Calculated properties

beta-CoCsO2, transition: Néel by PBE force theorem, Monte Carlo => T_N (magnetic force theorem) 113 K [experiment: Néel temperature = 423.7 K (by muon-spin relaxation)]